DFT results

formula, space group, system, measured, functional, result
Ca3LaTa3O12, R3m, -, -, HSE06@PBE, theoretical minimum direct energy gap 4.915 eV
TaNbCo4, R-3m, -, -, MACE-MPA-0 (machine-learned potential), G_Hill 75.85 GPa; Young's modulus (Voigt–Reuss–Hill average) 205.8 GPa; elastic stiffness constant C11 343.7 GPa; elastic stiffness constant C12 188.9 GPa; elastic stiffness constant C13 183.2 GPa; elastic stiffness constant C33 350.9 GPa
LiAuSb, F-43m, -, -, DFT-r2SCAN, electronic density of states near the Fermi level (within about 0.4 eV) 0.401 states/eV per atom
YScSi2O7, C2, -, -, DFT-PBEsol, CBM effective mass 1.88 mₑ
yttrium tantalate, Cmmm, -, YTaO4 (C2/c): band gap 5.0 eV (transmittance), GW (G₀W₀@PBE), theoretical minimum direct energy gap 4.133 eV
MoAsBr, R3m, under 0.5 GPa pressure, -, PBE+D3(BJ), volumetric strain -0.916 %
alpha-tin monoxide, P4/nmm, +1% (001) biaxial strain, -, PBE+D3(BJ), softest optical mode frequency at q = 0 (negative if unstable) 109.2 1/cm
ZrVW, Imma, -1.2% (010) biaxial strain, -, DFT-PBEsol, theoretical electronic band gap 0.00 eV
SnPtSe4, P-3m1, -, -, rVV10, electronic density of states near the Fermi level (within about 0.2 eV) 0.186 states/eV per atom
Sr4Ni9O17, C2, -, -, PBE+U, ΔEf -1.52 eV per atom
lead titanate, Amm2, with the lattice vectors of PbZrO3, -, GW (G₀W₀@PBE), theoretical electronic band gap 4.07 eV
Y3Ga2Al3N8, P3m1, -, -, HSE06@PBE, theoretical minimum direct energy gap 2.919 eV